First-principles data

## Nb2Ti3Ir [R-3m]
hybrid DFT (HSE06) results
remark: without LO-TO splitting
top zone-centre optical mode: 438 cm^-1

## VCoSi [F-43m]
DFT-PBEsol results
remark: without LO-TO splitting
top zone-centre optical mode: 373 cm^-1

## Gd2BiO2 [I4/mmm], +2% equibiaxial strain in (001)
DFT-PBEsol results
remark: without LO-TO splitting
top zone-centre optical mode: 480 cm^-1

## CaSc2O4 [Cmcm]
DFT (r2SCAN) results
remark: without LO-TO splitting
top zone-centre optical mode: 681 cm^-1

## chalcopyrite copper gallium diselenide, [100] axis strained by +1.6%, remaining dimensions unchanged
hybrid DFT (HSE06) results
remark: without LO-TO splitting
top zone-centre optical mode: 242 cm^-1
experiment: unstrained CuGaSe2 (I-42d): highest zone-centre phonon 257 cm⁻¹ (polarised infrared reflectivity)

## InGa2BAs4 [R3m]
GFN1-xTB (tight binding) results
remark: without LO-TO splitting
top zone-centre optical mode: 595 cm^-1

## Cs2NbOCl5 [I4mm]
DFT-PBEsol results
remark: without LO-TO splitting
top zone-centre optical mode: 910 cm^-1

## In3AlNP3 [Cm]
GFN1-xTB (tight binding) results
remark: without LO-TO splitting
top zone-centre optical mode: 394 cm^-1

## Ni2CuZn5 [I4/mmm]
MACE-MPA-0 (machine-learned potential) results
remark: without LO-TO splitting
top zone-centre optical mode: 232 cm^-1

## CaCuPtSi2 [I-4m2], +1.2% equibiaxial strain in (001)
HSEsol results
remark: without LO-TO splitting
top zone-centre optical mode: 403 cm^-1

## HfPdNiAl [P63mc]
DFT-PBEsol results
remark: without LO-TO splitting
top zone-centre optical mode: 342 cm^-1

## Mg2Sc2Ir4B [I4/mmm]
DFT-PBEsol results
remark: without LO-TO splitting
top zone-centre optical mode: 680 cm^-1

## LaCu2BiO2S2 [P4mm], in the LaCu2BiO2Se2 lattice
DFT-PBEsol results
remark: without LO-TO splitting
top zone-centre optical mode: 422 cm^-1

## Cd5S4Te [I-4m2]
Stillinger-Weber (force field) results
remark: without LO-TO splitting
top zone-centre optical mode: 379 cm^-1

## Nb9Fe2Ru [C2/m], +2% equibiaxial strain in (001)
DFT (r2SCAN) results
remark: without LO-TO splitting
top zone-centre optical mode: 262 cm^-1

## CsHgInI6 [P312]
PET-MAD-S 1.6 (machine-learned potential) results
remark: without LO-TO splitting
top zone-centre optical mode: 143 cm^-1